Calculated properties

2H-MoSe2 (P63/mmc) was studied in r2SCAN+D4, where its smallest separation ΔE_min to the next band for near-edge hole states equals 0.29 eV, its minimum eigenvalue of the hole effective-mass tensor equals 0.78 m₀, its mh* along the heaviest direction equals 1.21 m₀, its splitting between the top two valence bands at the VBM equals 0.96 eV and its avg. intralayer hole eff. mass equals 0.78 m₀. As measured, MoSe2 (P63/mmc) has a hole mass of 0.6 m_e (monolayer, 80 K, micro-ARPES). VTe4I (P-1, #2) was studied in r2SCAN+D4, where its smallest separation ΔE_min to the next band for near-edge hole states equals 0.21 eV, its minimum eigenvalue of the hole effective-mass tensor equals 0.44 m₀, its mh* along the heaviest direction equals 1.84 m₀, its splitting between the top two valence bands at the VBM equals 0.31 eV, its conduction-band effective mass ratio in the layer plane (heaviest to lightest direction) equals 7.5 and its electron mass mn* along the lightest direction parallel to the layers equals 0.47 m₀. CuBr-IV was studied in r2SCAN+D4, where its smallest separation ΔE_min to the next band for near-edge hole states equals 0.00 eV, its minimum eigenvalue of the hole effective-mass tensor equals 1.40 m₀, its mh* along the heaviest direction equals 2.30 m₀, its splitting between the top two valence bands at the VBM equals 0.00 eV and its mean in-plane effective mass of electrons me* equals 0.27 m₀. Measurements on CuBr (F-43m) find a hole mass of 1.4 m_e (weighted average). Within r2SCAN+D4, Lu2CBr2 (R-3m, #166) is found to have a smallest separation ΔE_min to the next band for near-edge hole states of 0.00 eV, a minimum eigenvalue of the hole effective-mass tensor of 1.11 m₀, a mh* along the heaviest direction of 26.56 m₀, a splitting between the top two valence bands at the VBM of 0.00 eV and a mean in-plane effective mass of electrons me* of 0.35 m₀. ZrIrBi (F-43m, #216) was studied in r2SCAN+D4, where its smallest separation ΔE_min to the next band for near-edge hole states equals 0.00 eV, its minimum eigenvalue of the hole effective-mass tensor equals 0.55 m₀, its mh* along the heaviest direction equals 0.55 m₀ and its splitting between the top two valence bands at the VBM equals 0.00 eV. Within r2SCAN+D4, 2H-WSeS (P63mc, #186) is found to have a smallest separation ΔE_min to the next band for near-edge hole states of 0.46 eV, a minimum eigenvalue of the hole effective-mass tensor of 0.70 m₀, a mh* along the heaviest direction of 0.88 m₀, a splitting between the top two valence bands at the VBM of 0.90 eV and an avg. intralayer hole eff. mass of 0.70 m₀. Within r2SCAN+D4, MoTeSe (P-3m1, #164) is found to have a smallest separation ΔE_min to the next band for near-edge hole states of 0.68 eV, a minimum eigenvalue of the hole effective-mass tensor of 0.84 m₀, a splitting between the top two valence bands at the VBM of 1.08 eV and an avg. intralayer hole eff. mass of 0.84 m₀. Cu4SBr2 (P21, #4) was studied in r2SCAN+D4, where its smallest separation ΔE_min to the next band for near-edge hole states equals 0.00 eV, its minimum eigenvalue of the hole effective-mass tensor equals 1.46 m₀, its mh* along the heaviest direction equals 5.93 m₀, its splitting between the top two valence bands at the VBM equals 0.12 eV and its mean in-plane effective mass of electrons me* equals 0.31 m₀. LiBiS2 (Fd-3m) was studied in r2SCAN+D4, where its smallest separation ΔE_min to the next band for near-edge hole states equals 0.00 eV, its minimum eigenvalue of the hole effective-mass tensor equals 1.49 m₀, its mh* along the heaviest direction equals 1.49 m₀, its splitting between the top two valence bands at the VBM equals 0.56 eV and its max(me*, mh*) over all directions equals 1.49 m₀. Within r2SCAN+U, In3Cr5O12 (I213) is found to have a smallest separation ΔE_min to the next band for near-edge hole states of 0.00 eV, a minimum eigenvalue of the hole effective-mass tensor of 24.35 m₀, a mh* along the heaviest direction of 24.35 m₀, a splitting between the top two valence bands at the VBM of 0.04 eV, a splitting between the spin-up and spin-down conduction band minima of 0.16 eV and an energy separation between the VBM and the opposite-spin valence band edge of 1.16 eV. CdCl2-type CdBr2 (R-3m) was studied in r2SCAN+D4, where its smallest separation ΔE_min to the next band for near-edge hole states equals 0.00 eV, its minimum eigenvalue of the hole effective-mass tensor equals 1.01 m₀, its mh* along the heaviest direction equals 1.99 m₀, its splitting between the top two valence bands at the VBM equals 0.75 eV and its avg. intralayer hole eff. mass equals 1.99 m₀. IrTe6Br3 (R-3c) was studied in r2SCAN+D4, where its smallest separation ΔE_min to the next band for near-edge hole states equals 0.00 eV, its minimum eigenvalue of the hole effective-mass tensor equals 1.03 m₀, its mh* along the heaviest direction equals 1.19 m₀, its splitting between the top two valence bands at the VBM equals 0.00 eV, its splitting between the spin-up and spin-down conduction band minima equals 0.00 eV and its heavier-carrier mean m* equals 1.08 m₀.